Calculated properties

PbGeO3 [R-3] by r2SCAN -> crystallographic density D_x 5.33 g/cm³, decomposition energy ΔE_d (compound minus competing phases) 53 meV per atom, crystal binding energy relative to isolated atoms 4.64 eV atom⁻¹ [observed: PbGeO3 (phase not stated): density = 6.54 g/cm³ (single crystal)]
MoTe2 [P3m1] by r2SCAN+D4 -> atomic volume 26.5 Å³ per atom [observed: MoTe2 (P63/mmc): volume = 24.96 Å³/atom (diffraction)]
Cs3K3As2 [P3m1] by PBE -> formation energy -0.30 eV atom⁻¹
MoN [Pnma] by PBEsol -> formation energy -0.60 eV atom⁻¹ [observed: MoN (phase not stated): formation enthalpy = -70 kJ/mol]
CeMg7NiIn [Immm] by r2SCAN -> formation energy -0.09 eV atom⁻¹
Sc5ZrSi4 [P4/m] by PBE -> crystallographic density D_x 3.70 g/cm³, decomposition energy ΔE_d (compound minus competing phases) 75 meV per atom, crystal binding energy relative to isolated atoms 5.23 eV atom⁻¹, electronic DOS g(E_F) 1.03 per eV per atom
NaYbO2 [R-3m] by PBEsol -> f-electron excitation energy to the unoccupied bands in the Hubbard-I approximation 7.0 eV
Rb2CaMnF6 [Fm-3m] by r2SCAN -> calculated band-gap energy 3.45 eV
Mn4FeSb4As [C2/c] by r2SCAN -> total magnetic moment per atom 1.73 Bohr magnetons per atom
CsAuF4 [Immm] by r2SCAN -> crystallographic density D_x 5.94 g/cm³, decomposition energy ΔE_d (compound minus competing phases) -101 meV per atom, crystal binding energy relative to isolated atoms 3.24 eV atom⁻¹
Sr3CaCu2 [Pm] by r2SCAN -> total magnetic moment per atom 0.00 Bohr magnetons per atom
Mn7Se2Cl10 [C2/m] by a learned potential, which relaxed it where DFT didn't -> MLIP-relaxed volume 22.78 Å³ per atom, MLIP formation energy of the MLIP-relaxed structure -1.494 eV atom⁻¹, energy above hull after MLIP-only relaxation 51 meV per atom
Nb3Si [Cmmm] by r2SCAN -> crystallographic density D_x 7.53 g/cm³, decomposition energy ΔE_d (compound minus competing phases) 272 meV per atom, crystal binding energy relative to isolated atoms 6.21 eV atom⁻¹, electronic DOS g(E_F) 0.73 per eV per atom [observed: Nb3Si (hexagonal): density = 7.8 g/cm³]
RbAgPd2F6 [R32] by r2SCAN -> crystallographic density D_x 5.76 g/cm³, decomposition energy ΔE_d (compound minus competing phases) 26 meV per atom, crystal binding energy relative to isolated atoms 3.42 eV atom⁻¹
LiNiO2 [C2/m] by r2SCAN+U -> bulk elastic modulus 136 GPa
Ti3NiB3 [Cmcm] by r2SCAN -> crystallographic density D_x 5.30 g/cm³, decomposition energy ΔE_d (compound minus competing phases) 40 meV per atom, crystal binding energy relative to isolated atoms 6.14 eV atom⁻¹, electronic DOS g(E_F) 0.49 per eV per atom